Calculated properties

| formula | space group | case | theory | calculated smallest valence-to-conduction band gap at the same k-point [eV] | observed |
|---|---|---|---|---|---|
| anatase-type O<sub>2</sub>Sn | No. 141 | - | GW (G0W0 from PBE) | 3.050 | O2Sn (P42/mnm): band gap = 3.6 eV (n-type) |
| CuPt-ordered AlAs<sub>2</sub>Ga | - | ε_[0001] = -3%, uniaxial | HSE06@PBE | 1.267 | - |
| Ge<sub>3</sub>N<sub>8</sub>Sn<sub>3</sub> | No. 174 | at 10 GPa | HSE06@PBE | 2.133 | - |
| Al<sub>2</sub>GaInSe<sub>6</sub> | No. 8 | biaxially strained by +2.4% in the (001) plane | HSE06@PBE | 2.026 | - |
| Sr2H2ClBr | P4mm | - | WC | 3.694 | - |
| stishovite (O<sub>2</sub>Si) | No. 136 | - | WC | 5.136 | optical gap = 8.75 eV (single crystal, 290 K, optical absorption threshold) |
| Hf<sub>2</sub>In<sub>2</sub>O<sub>7</sub> | No. 12 | at 5 GPa | DFT (PBE) | 2.606 | - |
| O<sub>3</sub>Pb<sub>2</sub>Zn | No. 99 | - | HSE06@PBE | 2.546 | - |
| SnSi6C7 | R3m | - | PBEsol+D3 | 2.104 | - |
| GaIn<sub>3</sub>Te<sub>4</sub> | - | two-dimensional structure | HSE06@PBE | 1.865 | - |
| epsilon-MoO<sub>3</sub> | - | - | rev-vdW-DF2 | 2.630 | MoO3 (orthorhombic alpha-MoO3, Pnma): smallest direct gap = 3.2 eV (nanostructure, diffuse reflectance spectroscopy) |
| smithsonite (CO<sub>3</sub>Zn) | No. 167 | - | GW (G0W0 from PBE) | 6.849 | - |
| Al<sub>2</sub>LaLuO<sub>6</sub> | No. 121 | +2% strain along [110], no Poisson relaxation | DFT (PBEsol) | 3.806 | - |
| cubic CaO<sub>3</sub>Ti | - | - | DFT (PBEsol) | 2.308 | CaO3Ti (orthorhombic perovskite, Pnma): smallest direct gap = 3.5 eV (Gamma-Gamma, approximate) |
| zircon-type BNbO<sub>4</sub> | - | - | rSCAN | 2.959 | - |
| Bi2Te3 | - | sheet | DFT (LDA) | 1.211 | - |